{"formula": "CaO", "sg": "P63/mmc", "case": "under biaxial strain of +1.5% in the (0001) plane", "xc": "LDA", "static dielectric constant": 14, "lab value": "unstrained CaO (Fm-3m): static permittivity 11.1 (infrared dielectric response)"}
{"formula": "TiNa2TeO6", "sg": "R3", "xc": "PBEsol", "static dielectric constant": 11}
{"formula": "PbMg2CdTeSSe2", "sg": "P1", "xc": "PBEsol", "static dielectric constant": 12}
{"formula": "BaPb3F8", "sg": "Pm-3m", "xc": "PBEsol", "static dielectric constant": 33}
{"formula": "La2Y2O4TeSe", "sg": "Amm2", "case": "-2% biaxial strain in the (001) plane", "xc": "r2SCAN", "static dielectric constant": 22}
{"formula": "ZnCd2MgSe4", "sg": "Pmm2", "xc": "PBEsol", "remark": "doubtful", "static dielectric constant": 10}
{"formula": "ZnBeMg2S4", "sg": "R3m", "xc": "PBEsol", "static dielectric constant": 8}
{"formula": "pseudobrookite-type TiAl2O5", "case": "uniaxial strain ∥ [010]: +2.4%, transverse dimensions constant", "xc": "r2SCAN", "static dielectric constant": 16}
{"formula": "AlSr2O3H", "sg": "I4mm", "case": "external pressure of 3 GPa", "xc": "r2SCAN", "static dielectric constant": 11}
{"formula": "InAgSiS4", "sg": "I-4", "xc": "PBEsol", "static dielectric constant": 10}
{"formula": "AuK4RbP2", "sg": "R-3m", "xc": "PBEsol", "static dielectric constant": 15}
{"formula": "Li3PSe4", "sg": "I-42m", "xc": "r2SCAN+D3(BJ)", "static dielectric constant": 7}